Calculated properties

| Crystal | Symmetry | System | Method | Remark | Result | observed |
|---|---|---|---|---|---|---|
| CoSe | P63/mmc, No. 194 | - | r2SCAN meta-GGA | doubtful | mean Fermi velocity 3.066 10⁵ m/s | - |
| SbBN2 | P-6m2 | on the lattice of AlBN2 | DFT-LDA | doubtful | mean Fermi velocity 4.173 10⁵ m/s | - |
| CsCl-type HfOs | - | - | DFT (PBEsol) | doubtful | mean Fermi velocity 6.961 10⁵ m/s | - |
| layered LiNiO2 | R-3m | +0.75% biaxial strain in the (0001) plane | PW91 | - | mean Fermi velocity 1.584 10⁵ m/s; spin polarisation near the Fermi level 100 %; largest spin moment on one atom 0.788 μB | - |
| Ag2Hg | P6/mmm, No. 191 | using the Ag2Bi cell parameters | PBE+D3(BJ) | doubtful | mean Fermi velocity 10.31 10⁵ m/s | - |
| ZrN | P63/mmc, No. 194 | +3% (0001) biaxial strain, out-of-plane dimension fixed | optB88-vdW | doubtful | mean Fermi velocity 4.403 10⁵ m/s | - |
| LuIn3 | Pm-3m | - | SCAN | doubtful | mean Fermi velocity 7.387 10⁵ m/s | - |
| full-Heusler Co2FeAl | - | +1.5% [001] uniaxial strain | vdW-DF-cx | - | mean Fermi velocity 5.942 10⁵ m/s; largest spin moment on one atom 2.784 μB | CoFe0.5Al0.5 (Pm-3m): ordered moment 2.68 μB (film, 10 nm, for Fe, 300 K, XMCD sum rules) |
| WC-type VN | P-6m2 | - | DFT (PBE) | - | mean Fermi velocity 2.518 10⁵ m/s | - |
| AuTlSeTe | P3m1 | at 2 GPa | DFT (PBE) | - | mean Fermi velocity 2.670 10⁵ m/s | - |
| fcc Ag | - | - | DFT (PBE) | - | mean Fermi velocity 13.88 10⁵ m/s; shear modulus (Hill average) 27.57 GPa; Young's modulus (Hill average) 75.19 GPa; elastic constant C11 111.6 GPa; elastic constant C12 81.95 GPa; elastic constant C44 41.72 GPa | shear modulus 30.3 GPa (293 K, isotropic aggregate), Young's modulus 76 GPa (fcc), C11 119 GPa (single crystal), C12 89.7 GPa (single crystal, 293 K, isothermal), C44 45.5 GPa (fcc, single crystal) |
| LaIn3 | Pm-3m, No. 221 | - | r2SCAN meta-GGA | doubtful | mean Fermi velocity 6.187 10⁵ m/s | - |
| InGaNSb | R3m, No. 160 | +2.4% (10-10) biaxial strain | PBE+D3(BJ) | doubtful | mean Fermi velocity 4.603 10⁵ m/s | - |
| CsCl-type MgPd | Pm-3m | - | DFT-LDA | doubtful | mean Fermi velocity 6.083 10⁵ m/s | - |
| HfZrN2 | P-6m2, No. 187 | - | DFT (PBE) | doubtful | mean Fermi velocity 4.713 10⁵ m/s | - |
| Mn2SeTe | P-6m2, No. 187 | - | DFT (PBE) | not the ground state | mean Fermi velocity 3.637 10⁵ m/s; spin polarisation near the Fermi level 7.64 %; largest spin moment on one atom 3.911 μB | - |